Simulation summary

When RuPtIr2Co2 [Pm, no. 6] (1:1 superlattice) is calculated with LDA, the net magnetization is 0.4 μB/atom.
When an ultrathin sheet of ZrSeTe (2L, parallel orientation, Se eclipsing Se) is calculated with PBEsol (remark: doubtful), the work function Φ is 5.0 eV.
When SrBaZr2O6 [P4/mmm] is calculated with PBE0@PBE, the calculated band-gap energy is 5.8 eV.
We ran r²SCAN+rVV10 on alpha-BeCl2 and found that its average volume per atom is 22 Å³ per atom. In experiments on it, the volume is 22.58 Å³/atom (diffraction).
When ordered W0.5Mo0.5S2 [P-6m2, no. 187] is calculated with GFN1-xTB (tight binding) (remark: doubtful: it relaxed to a cell whose proportions differ from the given one's by over 8%), the average volume per atom is 17 Å³ per atom.
We ran GFN1-xTB (tight binding) on GaP and found that its GH is 39.46 GPa, its Hill Young's modulus EH is 99.35 GPa, its second-order elastic constant C11 is 105.6 GPa, its second-order elastic constant C12 is 50.26 GPa, its second-order elastic constant C44 is 50.08 GPa and its Poisson's ratio νH in the Hill approximation is 0.259. When it is measured, the shear modulus is 56.5 GPa, the Young's modulus is 142 GPa, the C11 is 141.2 GPa (single crystal, 300 K), the C12 is 62 GPa (cubic), the C44 is 70.33 GPa (single crystal, 300 K) and the Poisson's ratio is 0.31 (single crystal).
We ran LAK on Ge2STe [Cm] (remark: doubtful: it includes the strain energy of another functional's geometry) and found that its E_f is 0.1 eV atom⁻¹.
When Y3Ge2F [P-4m2, no. 115] is calculated with PBE, the average volume per atom is 24 Å³ per atom.
When Hf3Zr3O2 [P321] (1 + 1 superlattice) is calculated with SevenNet-l3i5 (machine-learned potential), the E_f is -1.4 eV atom⁻¹.
When Ge4S2TeSe [Pm] (1 + 1 superlattice) is calculated with PBEsol, the average volume per atom is 22 Å³ per atom.
When a sheet of WSe2 (two layers, parallel, Se over W) is calculated with HSE06@PBE (remark: doubtful: the step to a band edge, which was taken from another method's bands, may not hold here), the electron affinity (EA) is 3.3 eV.
We ran PBEsol on HfSi2C3 [P6_3mc, no. 186] and found that its E_f is -0.1 eV atom⁻¹.
When AgAuCuIn [Pmm2, no. 25] (1:1 superlattice) is calculated with r²SCAN, the mass per unit volume is 11.66 g/cm3, the ⟨dNN⟩ is 2.799 Å, the a is 4.578 Å, the b-axis lattice constant is 6.276 Å, the c-axis length is 4.789 Å and the average distance from Ag to its 12 nearest neighbors is 2.929 Å.
We ran MACE-MPA-0 (machine-learned potential) on Hf3Ta3Ti2 [Pmma, no. 51] (2:2 superlattice) and found that its E_f is 0.1 eV atom⁻¹.
When an ultrathin sheet of CdCl2 is calculated with LDA (VWN), the calculated lowest direct bandgap is 3.685 eV.
We ran PBEsol on TaTiRu2Rh2Co2 [Pmmm] (1 + 1 superlattice) and found that its E_f is -0.3 eV atom⁻¹.
We ran SCAN on Ta2MoWCN [Pm, no. 6] (1:1 superlattice) (remark: doubtful: it includes the strain energy of another functional's geometry) and found that its E_f is -0.4 eV atom⁻¹.
We ran SevenNet-0 (machine-learned potential) on ordered W0.5Mo0.5Co3 [P-6m2, no. 187] and found that its bulk modulus is 269 GPa.
We ran PBE+D3(BJ) on NbWSeSTe2 [P3m1, no. 156] (1:1 superlattice) and found that its average volume per atom is 22 Å³ per atom.
When PdIr [P-6m2] (1 + 1 superlattice) is calculated with PET-OMAD-S (machine-learned potential), the average volume per atom is 14 Å³ per atom.
We ran PBE on WNbMo2 [Fm-3m] and found that its average volume per atom is 16 Å³ per atom.
When a sheet of CaCl2 (two layers, parallel, Cl over Ca) is calculated with r²SCAN+D3(BJ), the electron affinity (EA) is 2.3 eV.
We ran PBEsol on RbAgY2F8 [P2/m] (1 + 1 superlattice) and found that its me* is 0.65 m0.
When Al4SbAsBi2 [P-4m2, no. 115] (1:1 superlattice) is calculated with PBEsol, the mass per unit volume is 5.206 g/cm3, the ⟨dNN⟩ is 2.630 Å, the a is 4.339 Å, the c-axis length is 12.24 Å, the average distance from Sb to its 4 nearest neighbors is 2.668 Å and the average distance from As to its 4 nearest neighbors is 2.538 Å.
We ran PBEsol on Zn2SeS [P3m1] (2 + 2 superlattice) and found that its mh* (harmonic average over directions) is 0.323 m0.
When an ultrathin sheet of CoO2 (bilayer, one layer rotated by 180°, O directly above O) is calculated with LDA+U, the electron affinity (EA) is 7.7 eV.
We ran PBE on PtAu [P4/mmm, no. 123] (1:1 superlattice) and found that its directionally averaged bare plasma frequency is 6.715 eV, its bare in-plane plasma frequency ωp,ab is 6.933 eV, its unscreened plasma frequency along c is 6.257 eV, its direction-averaged resistivity scaling figure of merit (ρ0λ) is 7.812 10⁻¹⁶ Ω m², its (ρλ)_ab is 7.173 10⁻¹⁶ Ω m² and its ρλ figure of merit for c-axis transport is 9.503 10⁻¹⁶ Ω m².
We ran PBE+D3(BJ) on a sheet of InS (two layers, turned 180°, S over S) and found that its a is 3.868 Å, its ⟨dNN⟩ is 2.534 Å, its distance between the outermost atomic planes is 13.99 Å and its distance between the centres of the two layers is 8.796 Å.
We ran PBEsol on NaAgAu2O2 [Cmme, no. 67] (1:1 superlattice) and found that its GH is 3.61 GPa, its Hill Young's modulus EH is 10.63 GPa, its Poisson's ratio νH in the Hill approximation is 0.472, its longitudinal wave speed cL in a polycrystal is 2.809 km s⁻¹, its isotropic aggregate VS is 0.647 km s⁻¹ and its Debye temperature (elastic) is 84.16 K.
We ran PBEsol on LaYGe4 [P6/mmm, no. 191] (1:1 superlattice) and found that its E_f is -0.6 eV atom⁻¹.
We ran PBE0@PBE on an ultrathin sheet of SnSSe (parallel-stacked bilayer, Se on top of Sn) (remark: doubtful) and found that its E_vac − E_VBM is 7.3 eV.
When MnNi3Al2Zn2 [P4/mmm, no. 123] (4:4 superlattice) is calculated with WC, the mean density of states in a window of roughly ±0.4 eV centred on EF is 0.510 states/eV per atom, the spin polarisation near the Fermi level is -15.79 % and the max. atomic spin moment ms is 2.809 Bohr magnetons.